At the r²SCAN level, the (11-20) surface of rhombohedral CsGeCl3 in R3m (3.9 Å film) shows a ⟨dNN⟩ of 2.573 Å, a geometric slab thickness excluding atomic radii of 3.364 Å and a minimum nearest-neighbour distance of 2.333 Å.
According to r2SCAN+D3(BJ), an isolated sheet of Bi5SbTe9 in Cm (1-layer) has a calculated minimum vertical band gap of 1.409 eV.
At the GGA-PBE level, a neutral Hf-on-Ti antisite in Hf2TiCN2 in Imm2 (supercell size: 30 atoms, reference: pure elements) shows a ΔEf of -0.13 eV.
According to PBE+D3(BJ), a Cd dopant on an Au site in gold(I) bromide (AuBr) in P42/ncm (biaxial ε∥ = +1.2% on (001), 6.25% Cd) has a total magnetization of the cell of 1.002 Bohr magnetons and a maximum local spin moment of 0.195 Bohr magnetons.
At the rev-vdW-DF2 level, an isolated sheet of ordered W0.5Mo0.5O3 in Pmn21 (1-layer) shows a conduction-band effective mass of 0.50 m0.
According to rSCAN, Co3RhAl4 in Im-3m has an electronic DOS in a window of about ±0.4 eV centered on the Fermi energy of 0.372 states/eV per atom.
At the BLYP level, the Mn2CoNi(110) surface in P4/mmm (4.0 Å thick film) (remark: doubtful: it includes the strain energy of another functional's geometry) shows an E_surf of 1.76 J m⁻².
According to GGA-PBEsol, ordered In0.75Ga0.25Se in I422 has a density ρ of 5.986 g cm⁻³, a ⟨dNN⟩ of 2.789 Å, a mean separation ⟨d⟩ between indium and its 4 closest neighbors of 2.846 Å and a mean separation ⟨d⟩ between gallium and its 4 closest neighbors of 3.303 Å.
At the LDA level, TiFeCl6 in R3 shows a maximum local spin moment of 3.521 Bohr magnetons.
According to GGA-PBEsol, a substitutional Mn dopant in fcc iridium (substituted fraction x = 1/27) has a substitution energy E_sub of -0.78 eV.
At the LDA level, a neutral Cu-on-Co antisite in CoNiCu in P3m1 (27-atom host supercell) shows an electronic DOS in a window of about ±0.4 eV centered on the Fermi energy of 1.067 states/eV per atom, an electron spin polarization in an energy window around EF of -52.93 %, a total magnetization of the cell of 16.02 Bohr magnetons and a maximum local spin moment of 1.448 Bohr magnetons.
At the rSCAN level, ordered In0.5Ga0.5N in R3m shows a calculated widest band gap in the vicinity of the Fermi level of 0.532 eV and a calculated energy gap between occupied and unoccupied states of 0.532 eV. Measurements on In0.5Ga0.5N (alloy, wurtzite, P63mc) find a band gap of 1.75 eV (film, 295 K, optical absorption).
At the r²SCAN level, Ta2NbWO8 in Pmmm shows an electronic DOS in a window of about ±0.4 eV centered on the Fermi energy of 0.398 states/eV per atom.
According to GGA-PBEsol, a Na dopant on a Ca site in CaCd2P2 in P-3m1 (substituted fraction x = 1/6) has a lattice parameter a of 4.248 Å, a c lattice constant of 6.944 Å, a ⟨d⟩ from the doped site to its 6 NNs of 2.998 Å and a lattice volume change on a per-atom basis of 0.040 %.
At the HSE06@PBE level, the 2H-silicon carbide(10-10) surface (hydrogen-terminated film, 8.0 Å thick) shows an E_vac − E_VBM of 5.57 eV.
According to r²SCAN, CoCu2 in I4/mmm (remark: doubtful: it includes the strain energy of another functional's geometry) has a formation energy of 0.12 eV atom⁻¹.
At the optB88-vdW level, VNbO4 in Imm2 shows a calculated VBM–CBM gap of 0.00 eV.
At the r²SCAN level, a neutral native Ge interstitial in GeSi5 in P3m1 (supercell of 36 atoms, under germanium-rich conditions) (remark: doubtful: it includes the strain energy of another functional's geometry) shows a ΔEf of 3.59 eV.
At the GGA-PBEsol level, a Ga dopant on a Sn site in ordered Sn0.125Ge0.875 in R3m (substituted fraction x = 1/4) shows an electronic DOS in a window of about ±0.4 eV centered on the Fermi energy of 0.096 states/eV per atom.
At the GGA-PBEsol level, the diamond-cubic germanium(110) surface in Fd-3m (hydrogen-terminated film, 16.1 Å thick) shows an EA of 3.82 eV.
At the r²SCAN level, the ordered Sn0.5Ge0.5(0001) surface in R-3m (hydrogen-terminated film, 21.2 Å thick) (remark: doubtful: it includes the strain energy of another functional's geometry) shows a γ (relative to bulk and molecular H2) of 0.449 J m⁻².
According to r2SCAN+D3(BJ), a N dopant on a S site in B1 strontium sulfide (substituted fraction x = 1/27) has a calculated widest band gap in the vicinity of the Fermi level of 2.212 eV and a calculated energy gap between occupied and unoccupied states of 0.000 eV. As measured, undoped SrS (rock salt, Fm-3m) has a band gap of 4.3 eV (indirect).
According to r2SCAN+D4, the (11-20) surface of LiCl in P63mc (11.8 Å film) has an E_vac − E_VBM of 7.95 eV.
At the PET-MAD-S 1.6 (machine-learned potential) level, Hf3TaTi4Si8 in Pm shows a formation energy of -0.78 eV atom⁻¹.